Calculated properties

- lutetium iron germanide LuFe4Ge2 in Pnnm, #58: r²SCAN calculated VBM–CBM gap 0.0 eV
- rubidium copper sulfide RbCu4S4 in P-3m1, #164, (10-13) face: PBE electron work function 4.3 eV
- Ba-Y-Pb compound BaYPb in P4/nmm, #129: PBE highest magnetic moment on any atom 0.34 μ_B, saturation magnetization 0.00 T, abs((N_↑ − N_↓)/(N_↑ + N_↓)) at EF 0.0 %, magnetic energy difference ΔE = E_other − EFM (lowest-energy other order) -4 meV per magnetic atom
- ZrS3 in P21/m: r²SCAN+rVV10 enthalpy of formation -1.4 eV/atom [experiment: formation enthalpy -619.8 kJ/mol (powder, assessed value from Chemical Thermodynamics of Zirconium)]
- −2.4%-strained Si-polar 3C-SiC(111) with adsorbed bromine: PBEsol (remark: counted from the hydrogen-terminated face) change in surface stress -11.3 N/m
- lutetium tungsten oxide Lu2W3O12 in R-3c, #167: r²SCAN crystal density 5.07 g/cm3, decomposition energy (negative if stable) -5 meV per atom, E_coh 6.75 eV/atom
- CuAl7As8 in F-43m, (331) surface: r²SCAN surface energy γ 0.9 J/m²
- cobalt beryllium silicide Co2BeSi in Fm-3m, #225: r²SCAN magnetization M 0.0 μ_B/atom
- gadolinium ruthenium phosphide GdRu2P2 in I4/mmm, #139: r²SCAN highest magnetic moment on any atom 7.07 μ_B, saturation magnetization 0.00 T, abs((N_↑ − N_↓)/(N_↑ + N_↓)) at EF 0.0 %, magnetic energy difference ΔE = E_other − EFM (lowest-energy other order) -19 meV per magnetic atom
- nickel aluminum silicide Ni4Al3Si5 in R3m, #160, (0001) face: r²SCAN activation barrier Ea for dissociative adsorption of H2(g) calculated with the r2SCAN functional 0.14 eV, DFT-r2SCAN transition-state energy for bond cleavage in H2 0.14 eV, r²SCAN co-adsorption energy of adjacent H2 fragments -0.82 eV
- cesium iridium silicide CsIr2Si2 in Fddd, #70, (101) face: r²SCAN electron work function 2.9 eV
- Pd-In compound PdIn in Pm-3m, #221: PBE mean atomic volume 18 Å³/atom